First-principles data

AcSi$_2$ (space group P6/mmm, no. 191) was studied in r2SCAN+rVV10, where its G equals 21 GPa and its E-modulus equals 58 GPa. The (100) surface of Cr$_2$NbO$_3$ (space group P4/mmm, no. 123) was studied in RPBE, where its N adsorption energy (RPBE) equals -1.80 eV. Within DFT (r2SCAN), YScGa2 (space group Cmcm) is found to have a formation energy from the elements of -0.62 eV atom⁻¹. AcPd4Au (space group Cmmm) was studied in DFT (r2SCAN), where its D$_{calc}$ equals 12.08 g cm⁻³, its energy relative to the most stable decomposition products equals -21 meV per atom, its cohesive energy per atom equals 4.56 eV atom⁻¹ and its D(E$_F$) equals 0.47 per eV per atom. The (02$\bar{2}$1) surface of GaNb$_4$S$_8$ (space group R3m, no. 160) was studied in DFT (r2SCAN), where its surface energy σ equals 0.63 J m⁻². Within DFT (r2SCAN), titanium orthosilicate (TiSiO$_4$) (space group F$\bar{4}$3m, no. 216) is found to have a D$_{calc}$ of 1.89 g cm⁻³, an energy relative to the most stable decomposition products of 85 meV per atom and a cohesive energy per atom of 6.54 eV atom⁻¹. Within r2SCAN+rVV10, Sc$_3$BC$_3$ (space group P4/mmm, no. 123) is found to have an atomic volume of 12.2 Å^3/atom. Within r2SCAN+rVV10, BaSrC$_3$ (space group Cm, no. 8) is found to have a formation energy from the elements of -0.15 eV atom⁻¹. Within rev-vdW-DF2, Al$_2$ZrTe$_4$ (space group R3m, no. 160) is found to have a net spin moment of 0.00 Bohr magnetons per atom. Within r2SCAN+rVV10, Hg$_4$Be$_3$SnTe$_8$ (space group P$\bar{4}$, no. 81) is found to have a D$_{calc}$ of 6.69 g cm⁻³, an energy relative to the most stable decomposition products of 104 meV per atom and a cohesive energy per atom of 2.57 eV atom⁻¹. SnIrCl$_5$ (space group P2$_1$, no. 4) was studied in DFT (r2SCAN), where its bulk modulus B equals 8 GPa. Ca$_2$HfO$_4$ (space group Pbam, no. 55) was studied in hybrid DFT (HSE06), where its computed energy band gap equals 5.48 eV. CsTa6C3Se6 (space group P-31m, trigonal) was studied in DFT (r2SCAN), where its net spin moment equals 0.00 Bohr magnetons per atom. Within r2SCAN+U, Na$_6$BaHf$_2$Ti$_6$O$_{20}$ (space group R$\bar{3}$, no. 148) is found to have a bulk modulus B of 82 GPa. In experiments on KV3O8 (P21/m), the smallest direct gap is 2.23 eV (powder, diffuse reflectance). Within r2SCAN+rVV10, potassium trivanadate (KV$_3$O$_8$) (space group P2$_1$/m, no. 11) is found to have a computed minimum direct energy gap of 2.47 eV. The (102) surface of RbCdBrCl$_2$ (space group P4/mbm, no. 127) was studied in r2SCAN+rVV10, where its surface energy σ equals 0.33 J m⁻². The (151) surface of B$_6$AsP$_5$ (space group C222, no. 21) was studied in DFT (r2SCAN) (remark: may be polar), where its surface energy σ equals 2.35 J m⁻². The (110) surface of Mg$_3$(SO$_4$)$_2$(SeO$_4$) (space group I4$_1$/amd, no. 141) was studied in DFT (r2SCAN), where its surface energy σ equals 0.53 J m⁻². Within hybrid DFT (HSE06), CdIn3GeN5 (space group P21) is found to have a computed minimum direct energy gap of 1.16 eV and a computed band gap including spin-orbit coupling of 1.16 eV. Within DFT (LDA), the (10$\bar{1}$1) surface of Zr$_2$W$_3$Re (space group R$\bar{3}$m, no. 166) is found to have a work function Φ of 3.37 eV. Within the study of doping limits (r2SCAN+rVV10, against HSE06's band edges), indium monosulfide (InS) (space group P6$_3$/mmc, no. 194) is found to have a p-type doping limit above the VBM of 0.11 eV and an n-type doping limit below the CBM of -0.85 eV. RbSrCl3 (space group R-3, rhombohedral) was studied in r2SCAN+rVV10, where its atomic volume equals 35.2 Å^3/atom. The (101) surface of LuCoSi (space group Pnma, no. 62) was studied in RPBE (remark: on (101), next to Co, Lu and Si), where its RPBE energy barrier for N$_2$ dissociation from the molecularly adsorbed state equals 1.08 eV, its DFT-RPBE transition state energy for dissociative chemisorption of N$_2$ equals 0.14 eV and its RPBE dissociative adsorption energy of N$_2$ (adjacent fragments) equals -0.48 eV. Within DFT (r2SCAN), NiAgCd$_2$ (space group Fm$\bar{3}$m, no. 225) is found to have an atomic volume of 16.7 Å^3/atom.